Crystal & Space group & System & Functional & Remark & Computed largest energy gap near the Fermi level [eV] & Computed occupied-unoccupied gap [eV] & lab value \\
\hline
NaMgBO3 & C2/c & Ge at the B position (GeB), 25% Ge-doped & PBE+D3(BJ) & - & 2.634 & 0.592 & - \\
BiSbSe2Te & - & P at the Se position (PSe) (next to 1 Bi and 2 Sb) in a sheet, 1 out of 8 & PBE+D3 & - & 0.875 & 0.000 & - \\
CaGa2P2 & P63/mmc & - & HSE06+D3(BJ) & - & 0.806 & 0.806 & - \\
SnSiO4 & P2 & - & PBE0@PBE & - & 5.171 & 5.171 & - \\
W2MoS3Se3 & - & P at the Se position (PSe) (site 3 of 3) in a sheet, 11.1% P-doped & LDA & doubtful: the moment doesn't fit the electron count, so bands are partly filled on this k-mesh & 1.652 & 0.000 & - \\
CdBiO2Br & P21/m & neutral vacant Cd site (VCd), cell size N_atoms = 30 & PBEsol & - & 2.323 & 0.255 & CdBiO2Br (alloy, I4/mmm): band gap = 2.76 eV (nanostructure, diffuse reflectance) \\
gallium phosphide (GaP) & I-4m2 & Zn at the Ga position (ZnGa), doped at 1 in 16, biaxially strained by +2.4% in the (001) plane & PBEsol & - & 1.036 & 0.000 & undoped GaP (phase not stated): band gap = 2.24 eV (indirect, fundamental absorption edge) \\
K2PtF6 & P-3m1 & - & r2SCAN & - & 3.017 & 3.017 & - \\
AgAuO & Cmme & Cd at the Au position (CdAu), 1 out of 8 & r2SCAN & - & 0.678 & 0.000 & - \\
InGa3SeS3 & P3m1 & neutral Cu at an interstitial site (Cu_i), cell size N_atoms = 32 & PBE+D3 & - & 0.929 & 0.000 & - \\
Cs2HgF4 & I4/mmm & with -1.5% equibiaxial strain parallel to (001) in the ordered crystal's frame & r2SCAN & - & 2.382 & 2.382 & - \\
Ga2AlAs3 & P1 & Sn substituting for Ga (site 4 of 4), 1 in 8 & PW91 & - & 0.216 & 0.000 & - \\
KInBr2 & P-3m1 & - & RPBE & - & 2.887 & 2.887 & - \\
manganese aluminate spinel & Fd-3m & - & PBEsol & - & 2.326 & 2.326 & - \\
BaAgAs & P63/mmc & - & HSEsol & - & 0.561 & 0.561 & - \\
ScInGa2O6 & P-3m1 & - & HSE06 & - & 3.846 & 3.846 & - \\